{"formula": "ordered W0.5Mo0.5N", "sg": "Pmm2", "xc": "r²SCAN", "density of states within about 0.2 eV of the Fermi level [states/eV per atom]": 0.505}
{"formula": "aluminium nitride (AlN)", "case": "under biaxial strain of +1.6% in the (10-10) plane, other dimensions fixed", "xc": "PET-MAD-S 1.6+D3(BJ) (machine-learned potential)", "energy relative to the unstrained cell [meV/atom]": 7.572, "mean in-plane stress, positive in tension [GPa]": 7.095}
{"formula": "tin triphosphide (SnP3)", "sg": "R-3m", "xc": "GGA-PBE", "volume [Å³ per atom]": 21.6, "measured": "volume 20.65 Å³/atom (diffraction)"}
{"formula": "hexagonal close-packed wolfram", "xc": "MACE-MPA-0 (machine-learned potential)", "lowest optical phonon at the zone centre (negative if imaginary) [cm⁻¹]": -50.80}
{"formula": "HfWO5", "sg": "Pm", "case": "+1.5% biaxial strain in the (100) plane", "xc": "GGA-PBE", "remark": "doubtful", "energy relative to the unstrained cell [meV/atom]": 3.762}
{"formula": "CSi3", "sg": "P-4m2", "xc": "r²SCAN", "remark": "without LO-TO splitting", "highest zone-center phonon frequency [cm⁻¹]": 628}
{"formula": "WC-type NbN", "sg": "P-6m2", "case": "-1.2% biaxial strain in the (10-10) plane", "xc": "GGA-PBE", "lowest optical phonon at the zone centre (negative if imaginary) [cm⁻¹]": 519.9}
{"formula": "B2 CaCd", "xc": "RPBE", "density of states within about 0.2 eV of the Fermi level [states/eV per atom]": 0.711, "mean Fermi velocity [10⁵ m/s]": 6.804}
{"formula": "B3SbAs2", "sg": "Imm2", "xc": "PBE0@PBE", "calculated band gap [eV]": 2.10}
{"formula": "Hf3ZrO8", "sg": "P1", "xc": "mBJ", "remark": "doubtful", "hole mass (harmonic mean over directions) [m_e]": 2.598}
{"formula": "Zr3Cd", "sg": "Pm-3m", "case": "on the lattice of Zr3Al", "xc": "GGA-PBE", "density of states within about 0.2 eV of the Fermi level [states/eV per atom]": 0.901, "mean Fermi velocity [10⁵ m/s]": 2.960, "Drude plasma energy (mean over directions) [eV]": 3.618, "resistivity times mean free path, ρλ (mean over directions) [10⁻¹⁶ Ω m²]": 15.20}
{"formula": "MnCoPtNi", "sg": "Pmmm", "xc": "GGA-PBE", "density of states within about 0.2 eV of the Fermi level [states/eV per atom]": 1.220, "mean Fermi velocity [10⁵ m/s]": 2.485, "spin polarisation near the Fermi level [%]": -9.99, "largest spin moment on one atom [μB]": 3.208}
{"formula": "spinel tritin tetranitride", "xc": "HSE06@PBE", "calculated band gap [eV]": 1.21, "measured": "band gap 1.6 eV (powder, soft X-ray absorption and emission spectroscopy)"}
{"formula": "ordered Hf0.5Ti0.5", "sg": "Cmmm", "xc": "LDA (VWN)", "density of states within about 0.2 eV of the Fermi level [states/eV per atom]": 1.949}
{"formula": "BaTi2HfO6", "sg": "R32", "case": "at 6 GPa", "xc": "rSCAN", "calculated band gap [eV]": 0.00}
{"formula": "YAl3N4", "sg": "Cm", "xc": "DFT-LDA", "remark": "doubtful: it includes the strain energy of another functional's geometry", "formation energy [eV per atom]": -1.53}
{"formula": "PtNiSi", "sg": "F-43m", "xc": "r²SCAN", "remark": "without LO-TO splitting", "highest zone-center phonon frequency [cm⁻¹]": 276}
{"formula": "YAgSe2", "sg": "P2_12_12_1", "xc": "mBJ", "hole mass (harmonic mean over directions) [m_e]": 0.632}
{"formula": "InSnBr3", "sg": "Pnma", "xc": "GGA-PBE", "hole mass (harmonic mean over directions) [m_e]": 0.730}
{"formula": "zirconium(IV) fluoride (ZrF4)", "sg": "P2/c", "xc": "DFT-LDA", "calculated smallest direct gap [eV]": 5.537}
{"formula": "TiSiN", "sg": "I4_1md", "case": "-0.8% equibiaxial strain in (001)", "xc": "GGA-PBE", "lattice constant a [Å]": 4.205, "lattice constant c [Å]": 7.685, "density [g/cm³]": 4.397, "mean distance to the nearest neighbour [Å]": 1.961, "shortest distance from N to its first shell of neighbours [Å]": 1.887, "longest distance from N to its first shell of neighbours [Å]": 2.111}
{"formula": "K2CuMnF6", "sg": "P4mm", "xc": "PBE+U", "volume [Å³ per atom]": 14.5}
{"formula": "Ge4STe3", "sg": "Pm", "xc": "rev-vdW-DF2", "calculated smallest direct gap [eV]": 0.375}
{"formula": "trinickel tetrasulfide (Ni3S4)", "sg": "Fd-3m", "case": "+1.5% uniaxial deformation along [111]", "xc": "r²SCAN", "lattice constant a [Å]": 9.410, "density [g/cm³]": 4.853, "mean distance to the nearest neighbour [Å]": 2.201, "shortest distance from S to its first shell of neighbours [Å]": 2.169, "longest distance from S to its first shell of neighbours [Å]": 2.279, "mean transverse strain [%]": -0.468, "measured": "unstrained Ni3S4 (Fd-3m): a = 9.471 Å, density 4.7 g/cm³"}